DFT results

compound, space group, system, method, remark, result, lab value
tetragonal ordered CuGa₀.₅Al₀.₅Se₂, I4̄, +3.6% shear strain between [110] and [001], HSE06, without LO-TO splitting, top zone-centre optical mode 358 1/cm, -
rhombohedral Al₂B₅N₆P, R3m, +3% biaxial strain in the (0001) plane, PBEsol, without LO-TO splitting, top zone-centre optical mode 1169 1/cm, -
CoAlSi, P21/m, -, MACE-MPA-0 (machine-learned potential), -, wavenumber of the lowest-lying optical phonon at the Brillouin zone centre (negative if imaginary) 163.8 1/cm, -
rhombohedral ordered Sn₀.₅Ge₂.₅C, R3m, +0.75% biaxial strain in the (0001) plane, r2SCAN, -, perpendicular strain ε_⊥ along the (0001) normal -0.237 %, -
tetragonal intermetallic SrMgAgSn₂, I4̄m2, -3% uniaxial strain along [001], PBEsol, -, average DOS within approximately ±0.2 eV of the Fermi level 0.225 states/eV per atom; uniaxial tensile stress (negative in compression) -2.340 GPa, -
orthorhombic intermetallic WPt₂Cu, Pmmm, -, PET-MAD-S 1.6 (machine-learned potential), -, Hill shear modulus 100.4 GPa; Hill-averaged Young's modulus 262.3 GPa; ν (Hill average) 0.306; longitudinal acoustic velocity (polycrystalline average) 4.442 km/s; transverse sound velocity v_t of the polycrystalline aggregate 2.347 km/s; Debye temperature derived from elastic moduli 320.2 K, -
orthorhombic Sr₂YScPt₄Zn₂, C222, -, PBEsol, -, average volume per atom 21.4 Å^3/atom, -
tetragonal zinc rhodium nickel carbide ZnRh₂NiC, P4/mmm, -, PBEsol, -, wavenumber of the lowest-lying optical phonon at the Brillouin zone centre (negative if imaginary) 94.10 1/cm, -
trigonal GaAl₂PBi₂, P3m1, -, PET-OMAD-S (machine-learned potential), -, incompressibility 48 GPa, -
tetragonal intermetallic La₃Zn₂Ga, P4/mmm, "+1.5% biaxial strain in the (100) plane, other dimensions held", r2SCAN+SOC, -, average DOS within approximately ±0.2 eV of the Fermi level 1.056 states/eV per atom; elastic strain energy 4.017 meV atom⁻¹; mean in-plane normal stress in the tension-positive convention 1.575 GPa, -
monoclinic copper niobium oxide CuNbO₃, C2/m, +0.8% biaxial strain in the (001) plane, PET-OMAD-S+D3(BJ) (machine-learned potential), -, average volume per atom 12.9 Å^3/atom, unstrained CuNbO3 (C2/m): volume = 13.54 Å³/atom (diffraction)
hexagonal lanthanum nickel antimonide LaNiSb, P6₃/mmc, -, PET-OMat-S (machine-learned potential), without LO-TO splitting, top zone-centre optical mode 207 1/cm, -
cubic strontium calcium gold arsenide SrCaAuAs, F4̄3m, -, BEEF-vdW, -, CBM effective mass 0.16 mₑ, -
tetragonal silver zinc titanium telluride Ag₂ZnTiTe₄, I4̄, -, r2SCAN, -, density 5.655 g/cm3; avg. NN distance r_NN 2.673 angstrom; cell parameter a 6.344 angstrom; lattice constant c 12.25 angstrom; average distance from the Ti site to its 4 nearest neighbors 2.628 angstrom, -
W2SnS3Se3, Cm, +1.6% biaxial strain in the (001) plane, PET-OMat-S+D3(BJ) (machine-learned potential), -, wavenumber of the lowest-lying optical phonon at the Brillouin zone centre (negative if imaginary) 55.32 1/cm, -
tetragonal Ca₄BiTe₂I, I4/mmm, -, TPSSh, -, computed electronic band gap 1.60 eV, -
monoclinic scandium bismuth telluride Sc₄BiTe₄, C2/m, -, PBEsol, -, average volume per atom 27.0 Å^3/atom, -
rhombohedral CaYPS, R3m, -, PET-OMat-S (machine-learned potential), -, average volume per atom 23.4 Å^3/atom, -
cubic intermetallic ScPdCuZn, F4̄3m, -, LDA, -, average DOS within approximately ±0.2 eV of the Fermi level 0.542 states/eV per atom; ⟨v_F⟩ 5.946 10⁵ m/s, -
trigonal ordered CdSe₀.₅S₀.₅, P3m1, -, r2SCAN, -, Γ-point frequency of the computational cell's topmost phonon branch 270.3 1/cm, -
tetragonal ordered In₀.₂₅Ga₀.₅Al₀.₂₅Sb, I4̄, -, PBEsol, -, average volume per atom 30.1 Å^3/atom, -
rhombohedral potassium tantalum oxide, R3̄, -, PET-OMAD-S (machine-learned potential), -, Debye temperature derived from elastic moduli 315.7 K, "KTaO3 (cubic perovskite, Pm-3m): Debye temperature = 594 K (from elastic constants, low-temperature limit)"
orthorhombic tantalum molybdenum vanadium silicide TaMo₂VSi₄, Pmm2, -, PBEsol, without LO-TO splitting, top zone-centre optical mode 433 1/cm, -
CdAg6Al, P-6m2, -, HSE06, doubtful: it includes the strain energy of another functional's geometry, ΔE_f -0.05 eV/atom, -
orthorhombic hafnium tantalum niobium carbide HfTa₂NbC₄, Pmmm, -, HSE06, -, average DOS within approximately ±0.2 eV of the Fermi level 0.262 states/eV per atom, -
InGaAl2Sb3As, Cm, -, BEEF-vdW, -, Hill shear modulus 27.45 GPa; Hill-averaged Young's modulus 68.75 GPa; ν (Hill average) 0.252; H_V (empirical estimate) 4.146 GPa; longitudinal acoustic velocity (polycrystalline average) 4.215 km/s, -
CsCl-type MnPd, -, +1.8% shear strain between [110] and [001], r2SCAN, not the ground state, average DOS within approximately ±0.2 eV of the Fermi level 0.508 states/eV per atom; near-E_F spin polarization -46.01 %; maximum spin magnetic moment on a single atom 4.232 μB; elastic strain energy 1.228 meV atom⁻¹; σ_shear 1.438 GPa, "unstrained MnPd (P4/mmm): ordered moment = 4.4 μB (for Mn, neutron diffraction)"
CaGeO3, Cmcm, -, HSE06, -, computed electronic band gap 4.57 eV, -
trigonal Cd₂ZnSSe₂, P3m1, -, r2SCAN+rVV10+SOC, -, average volume per atom 25.2 Å^3/atom, -
wurtzite gallium(III) phosphide, -, -1.5% biaxial strain in the (11-20) plane, PBEsol, -, computed minimum direct band gap 1.140 eV, "GaP (P63mc): band gap = 2.19 eV (nanostructure, film, 10 K, photoluminescence excitation)"
tetragonal Al₂TeSe₄, I4/m, at 0.5 GPa, LDA, "doubtful: the k-points may have missed a band edge, or a crossing of bands", computed electronic band gap 1.30 eV, -
trigonal cesium gold sulfide CsAu₃S₂, P3̄m1, -, MS2, doubtful: it includes the strain energy of another functional's geometry, ΔE_f -0.40 eV/atom, -